Ga7InTe2Se6 (P3m1), neutral H interstitial defect, relative to the pure elements, supercell of 48 atoms by r2SCAN+D4 => energy of formation 1.88 eV
Ni2Fe7, (0001)-cut slab, thickness ≈ 7 Å, indexed as {111} in the underlying cubic cell by PBEsol+DMFT => calculated electronic band gap 0.00 eV
SnAu (Pnma) by r2SCAN+rVV10 => cell volume per atom 21.6 Å3/atom [expt.: SnAu (P63/mmc): volume = 22.35 Å³/atom (diffraction)]
CuNi, (001)-cut slab, thickness ~12 Å, Ru replacing the outermost Cu atoms by HSE => net magnetic moment μ 0.76 μ_B/atom